First-principles data

LDA (VWN) predicts that Eu1 Si1 Zn1 (No. 71) (+1.6% biaxial strain in the (100) plane) has a net moment of 2.32 μB per atom.

DFT (LDA) predicts that Bi1 K2 Nb1 O6 (No. 146) (remark: doubtful) has a hole mass (harmonic mean over directions) of 5.234 m_e.

DFT (r2SCAN) gives Co2Zn2Nb2O9 (P-3c1) a largest spin moment on one atom of 2.670 μB.

MACE-MPA-0 (machine-learned potential) predicts that Ge2 Pd1 Si2 Zr1 (No. 5) has an energy of formation of -0.22 eV per atom.

DFT (r2SCAN) predicts that Hf1 Se1 Si1 (No. 129) has a lowest optical phonon at the zone centre (negative if imaginary) of 89.27 cm⁻¹.

DFT (PBE) predicts that C1 Mn1 Nb1 (No. 30) (+3.6% uniaxial strain along [001]) has a net moment of 0.54 μB per atom.

DFT (LDA) predicts that a free-standing 2D crystal of Cd1 Cl2 (+2% uniaxial strain in its plane, at right angles to a shortest lattice vector) has an electron affinity of 4.33 eV.

DFT (r2SCAN) predicts that ilmenite CdSnO₃ has an energy relative to the R3m structure of -271.1 meV/atom.

PET-OMat-S (machine-learned potential) predicts that As2 Mo1 V1 (No. 156) (remark: without LO-TO splitting) has a top optical phonon of 304 cm⁻¹.

rev-vdW-DF2 predicts that Al1 N2 P1 (No. 12) has a mean distance from the P site to its 3 nearest neighbours of 1.724 Å.

DFT (PBEsol) predicts that Ba4Zr3SnO12 (P4/mmm) has a lowest optical phonon at the zone centre (negative if imaginary) of 58.88 cm⁻¹.

PBE+U predicts that Cu1 F6 Fe1 Rb1 (No. 15) has a lattice constant a of 10.11 Å, a lattice constant b of 10.81 Å, a lattice constant c of 7.103 Å and a β of the conventional cell of 131.5 °.

GW (G0W0 from PBE) predicts that fluorite-type MgF₂ has a calculated band gap of 10.04 eV. Experiment gives MgF2 (P42/mnm) an optical gap of 11.8 eV (single crystal, approximate one-photon absorption edge).

non-SCC DFTB (tight binding) gives SiO2 (C2) (-2% uniaxial strain along [010]) an energy relative to the unstrained cell of 1.540 meV/atom and a uniaxial stress, positive in tension of -1.494 GPa.

CHGNet 0.3.0 (machine-learned potential) predicts that a free-standing 2D crystal of Bi2 Se2 Te1 (+1.6% biaxial strain in its plane) (remark: without LO-TO splitting) has a top optical phonon of 99 cm⁻¹.

r2SCAN+SOC predicts that L12 PdCu3 (Pm-3m) (+1% biaxial strain in the (111) plane) has a density of states within about 0.2 eV of the Fermi level of 0.347 states/eV per atom, a mean Fermi velocity of 6.815 10⁵ m/s, an energy relative to the unstrained cell of 2.290 meV/atom and a mean in-plane stress, positive in tension of 2.800 GPa.

BLYP gives O5 Ta2 (No. 139) an energy relative to the Cm structure of 10.72 meV/atom.

PET-MAD-S 1.6 (machine-learned potential) predicts that BiTiO3 (Pm-3m) (at 4 GPa) has a volume of 11.8 Å³ per atom.

DFT (PBEsol) gives Co1 Pd1 Si2 (No. 4) an energy of formation of -0.52 eV per atom.

PET-OMat-S (machine-learned potential) gives orthorhombic perovskite NaTaO₃ (No. 62) (-1% uniaxial strain along [001]) a volume of 12.1 Å³ per atom. As measured, unstrained NaTaO3 (Pnma) has a volume of 12.54 Å³/atom (diffraction).

PBE+D3(BJ) predicts that a sheet of InAl2GaSe6 (+1.2% biaxial strain in its plane) has a mean electron mass of 0.41 electron masses.

DFT (PBEsol) gives Cd1 Pb1 S2 (No. 156) (at 1 GPa) a volume of 28.4 Å³ per atom.

DFT (r2SCAN) predicts that HfTa3O8 (Pmmm) (-4.5% uniaxial strain along [010]) has a density of states within about 0.4 eV of the Fermi level of 0.418 states/eV per atom, an energy relative to the unstrained cell of 31.25 meV/atom and a uniaxial stress, positive in tension of -18.55 GPa.

r2SCAN+D3(BJ) predicts that Mo2 Se1 Te3 (No. 6) has a volume of 24.4 Å³ per atom.

AM05 gives a free-standing 2D crystal of B2 N1 P1 (-1.5% biaxial strain in its plane) (remark: without LO-TO splitting) a top optical phonon of 1346 cm⁻¹.

SevenNet-l3i5 (machine-learned potential) predicts that Bi1 Cu1 O2 (No. 99) has a bulk modulus of 49 GPa.

SevenNet-0 (machine-learned potential) predicts that orthorhombic CrVO₄ (No. 63) has a volume of 12.3 Å³ per atom. As measured, CrVO4 (Cmcm) has a volume of 11.38 Å³/atom (diffraction).

AM05 predicts that TlGaPAs (Pmm2) (remark: without LO-TO splitting) has a top optical phonon of 310 cm⁻¹.

DFT (PBEsol) gives a free-standing 2D crystal of Br1 P1 Zn2 a lattice constant a of 3.958 Å, a mean distance to the nearest neighbour of 2.350 Å and a height between the outermost atoms of 3.579 Å.

DFT (PBE) predicts that Hg2 Pr1 (No. 191) (+1.2% shear strain between [1-100] and [0001]) (remark: not the ground state) has a density of states within about 0.2 eV of the Fermi level of 1.908 states/eV per atom, a mean Fermi velocity of 1.588 10⁵ m/s, a spin polarisation near the Fermi level of 78.55 %, a largest spin moment on one atom of 2.254 μB, an energy relative to the unstrained cell of 0.178 meV/atom and a shear stress of 0.200 GPa.

rev-vdW-DF2 gives hexagonal WC (P-6m2) (+1.2% shear strain between [1-100] and [11-20]) a lowest optical phonon at the zone centre (negative if imaginary) of 586.3 cm⁻¹.

DFT (PBE) gives Pd1 Pt1 Si2 (No. 31) (+0.8% biaxial strain in the (100) plane) a density of states within about 0.2 eV of the Fermi level of 0.256 states/eV per atom, an energy relative to the unstrained cell of 1.288 meV/atom and a mean in-plane stress, positive in tension of 1.422 GPa.